MgLaPtGe2 [I-4m2], Au on the Pt site, on 1 of 5 sublattice sites
functional: SCAN+rVV10
density of states within about 0.4 eV of the Fermi level: 0.229 states/eV per atom

Ti2ZnAl [P4/mmm]
functional: DFT (LDA)
theoretical band gap: 0.00 eV

Ti3Co2Ga3 [P31m], neutral Ga-on-Ti antisite, 24-site supercell
functional: DFT-r2SCAN
mean outward shift of the defect site's first shell of neighbours: 0.002 Å
largest shift of a host atom: 0.072 Å

Ti2Ni2GeSi [Pmc2_1], (010) surface, film 7.0 angstroms in thickness
functional: vdW-DF-cx
work function: 3.73 eV

B20 PtAl [P2_13]
functional: DFT-r2SCAN
density of states within about 0.4 eV of the Fermi level: 0.224 states/eV per atom

LaVO4 [I4_1/a], (001) surface, film 8.9 angstroms in thickness
functional: HISS
theoretical band gap: 5.29 eV
measured: bulk LaVO4 (monoclinic monazite, P21/c): band gap = 3.4 eV (powder, 300 K, diffuse reflectance)

RhPt5 [P4/mmm], (110) surface, 7.8 Å film
functional: DFT-HSE06
remark: doubtful: it includes the strain energy of another functional's geometry
surface energy: 2.08 J/m²

Au3Ge2 [P-1], (010) surface, 21.0 Å film
functional: DFT-PBEsol
mean distance to the nearest neighbour: 2.578 Å
distance between the film's outermost nuclei: 19.56 Å
shortest distance between two atoms: 2.510 Å

Zr2Ge [I4/mcm]
functional: DFT-PBEsol
elastic constant C33: 246.6 GPa
elastic constant C44: 110.6 GPa
Poisson's ratio (Hill average): 0.220
longitudinal speed of sound in a polycrystal: 5.866 km/s
transverse speed of sound in a polycrystal: 3.516 km/s
elastic Debye temperature: 431.0 K

Al6C3N2 [R-3m], Nb on the Al site (next to 1 N), on 1 of 24 sublattice sites
functional: DFT (LDA)
remark: doubtful: the moment doesn't fit the electron count, so bands are partly filled on this k-mesh
net spin moment of the cell: 0.735 μB
largest spin moment on one atom: 0.335 μB

Mn2FePtNi6Pd2 [P1]
functional: DFT-HSE06
remark: doubtful: it includes the strain energy of another functional's geometry
energy of mixing from Mn2FePtNi8 and Mn2FePtPd8 in the Cm structure: 2.858 meV/atom

SrPdSi3 [I4mm], (100) surface, 8.5 Å film
functional: HSEsol
work function: 3.95 eV

Ru5Si3 [Pbam], Co on the Ru site (next to 7 Ru and 6 Si), on 1 of 20 sublattice sites
functional: DFT-HSE06
density of states within about 0.4 eV of the Fermi level: 0.400 states/eV per atom

Fe2Rh8Zn2Sn3Pb [I4/mmm]
functional: DFT-HSE06
remark: doubtful: it includes the strain energy of another functional's geometry
energy of mixing from FeRh4ZnPb2 and FeRh4ZnSn2 in the P4/mmm structure: 3.184 meV/atom

Y4CSeS [Imma]
functional: OFR2
remark: doubtful: it includes the strain energy of another functional's geometry
energy of mixing from Y4CS2 and Y4CSe2 in the Cmmm structure: 12.39 meV/atom

CaLa2In9 [P4/mmm], neutral missing La atom, 24 atoms per supercell, pure elements as reference
functional: PET-OMat-S (machine-learned potential)
formation energy: 2.57 eV

Ca3Mg4Y2 [P-3m1], (10-11) surface, film 12.9 angstroms in thickness
functional: DFT-PBEsol
surface energy: 0.81 J/m²

La3MnAlS7 [P63]
functional: DFT-r2SCAN
remark: not the ground state
largest spin moment on one atom: 4.404 μB

SrAgCuSi2 [I-4m2], Pb on the Si site, on 1 of 10 sublattice sites
functional: OFR2
density of states within about 0.4 eV of the Fermi level: 0.335 states/eV per atom

NiCu2Sn4 [C2/m], (010) surface, 8.2 Å film
functional: MACE-MPA-0 (machine-learned potential)
surface energy: 0.70 J/m²

YAuCuIn [F-43m], (110) surface, film 9.5 angstroms in thickness
functional: DFT-r2SCAN
surface energy: 1.13 J/m²

MgZrPtPd [F-43m], Cu on the Mg site, on 1 of 8 sublattice sites
functional: DFT-PBEsol
substitution energy: 0.95 eV

Pd5AgSe [P4/mmm], Mn on the Pd site (12-fold site), on 1 of 20 sublattice sites
functional: r2SCAN+rVV10
substitution energy: -0.55 eV

K3NiO2 [P4_2/mnm], (100) surface, film 9.0 angstroms in thickness
functional: DFT-r2SCAN
mean distance to the nearest neighbour: 2.135 Å
distance between the film's outermost nuclei: 7.430 Å
shortest distance between two atoms: 1.714 Å

YSeF [P6_3/mmc], As on the Se site, on 1 of 8 sublattice sites
functional: DFT-PBEsol
remark: doubtful
net spin moment of the cell: 0.110 μB
largest spin moment on one atom: 0.054 μB

MgNi2In4 [R-3m], (10-11) surface, film 11.1 angstroms in thickness
functional: r2SCAN+rVV10
work function: 4.00 eV

Y5Ir2Sb [Fmmm], neutral missing Sb atom, 32 atoms per supercell, pure elements as reference
functional: BEEF-vdW
remark: doubtful: it includes the strain energy of another functional's geometry
formation energy: 3.10 eV

AlB2-type CrB2, (10-11) surface, film 3.9 angstroms in thickness
functional: TM
remark: doubtful: it includes the strain energy of another functional's geometry
surface energy: 2.38 J/m²

AlB2-type ZrB2 [P6/mmm], (10-11) surface, film 10.8 angstroms in thickness
functional: DFT-HSE06
density of states within about 0.2 eV of the Fermi level: 0.223 states/eV per atom

TaTe5 [Cmcm]
functional: r2SCAN+D3(BJ)
density of states within about 0.4 eV of the Fermi level: 0.447 states/eV per atom

CsBeBr3 [R3m], Cl on the Br site, on 1 of 27 sublattice sites
functional: DFT-HSE06
remark: doubtful: it relaxed to a cell whose proportions differ from the given one's by over 8%
theoretical widest gap near the Fermi level: 5.520 eV
theoretical gap between filled and empty levels: 5.520 eV

beta-Ge3N4 [P63/m], Be substituting for Ge, 1 in 18
functional: HSE12s
theoretical widest gap near the Fermi level: 1.879 eV
theoretical gap between filled and empty levels: 0.000 eV
net spin moment of the cell: 2 μB
largest spin moment on one atom: 0.660 μB